DFT results

orthorhombic FePdCo (#44) by EAM (force field) -> volume per atom 13 Å³/atom
tetragonal zinc tin antimonide (ZnSnSb2) (#122) by LDA -> volume per atom 30 Å³/atom
SrCu (P63/mmc) by vdW-DF-cx -> volume per atom 29 Å³/atom
orthorhombic SnPtLaSi (#63) by optB88-vdW -> volume per atom 23 Å³/atom
tetragonal Ni2YGe2 (#139) by HSE06 -> volume per atom 16 Å³/atom
Sc3Ag3Te2Se4 (C2/m) by r2SCAN -> volume per atom 23 Å³/atom
HfZr2C2 (Immm) by SevenNet-0 (machine-learned potential) -> volume per atom 16 Å³/atom
monoclinic Sn3GaAu2Ca2 (#8), at 0.5 gigapascals by MACE-MPA-0 (machine-learned potential) -> volume per atom 24 Å³/atom
Hf3Sn (P63/mmc) by r2SCAN -> volume per atom 21 Å³/atom
tetragonal SnAlPt2Ca (#129) by MS-B86bl -> volume per atom 20 Å³/atom
rhombohedral Hf2Sc3N4 (#166), +0.5% [0001] uniaxial strain by PET-OMat-S (machine-learned potential) -> volume per atom 13 Å³/atom
CdIn3Ir4Rh4Al4 (P-43m) by PBEsol -> volume per atom 15 Å³/atom
corundum-type Ta2Mg4O9 (#165), -0.75% equibiaxial strain in (0001) by PBEsol -> volume per atom 11 Å³/atom [experimental value: unstrained Ta2Mg4O9 (P-3c1): volume 10.82 Å³/atom (diffraction)]
trigonal Ca3STe2 (#164) by M06-SX -> volume per atom 29 Å³/atom
tetragonal CuSr2SeO6 (#87) by MACE-MPA-0 (machine-learned potential) -> volume per atom 12 Å³/atom
monoclinic SnGeSi7C3 (#8), -3% equibiaxial strain in (001) by PET-OMat-S (machine-learned potential) -> volume per atom 15 Å³/atom
L12 InNi3, magnetic moments reversed on every other (111) plane by PBEsol -> volume per atom 12 Å³/atom
orthorhombic TiW5Ta (#42) by HSE06 -> volume per atom 16 Å³/atom
monoclinic Zn4IrMn (#12), +1% [100] uniaxial strain by r2SCAN -> volume per atom 14 Å³/atom
Hf3Ta2WN6 (P3m1), +3% uniaxial strain along [11-20] by PET-MAD-S 1.6 (machine-learned potential) -> volume per atom 11 Å³/atom
hexagonal In5PdY3 (#189), -1.5% [1-100] uniaxial strain by HSE06 -> volume per atom 24 Å³/atom
monoclinic AuPtF4 (#12) by WC -> volume per atom 15 Å³/atom
C5H8NO3PTe (P21/c) by rVV10 -> volume per atom 12 Å³/atom
NpB2C (R-3m) by PBEsol -> volume per atom 11 Å³/atom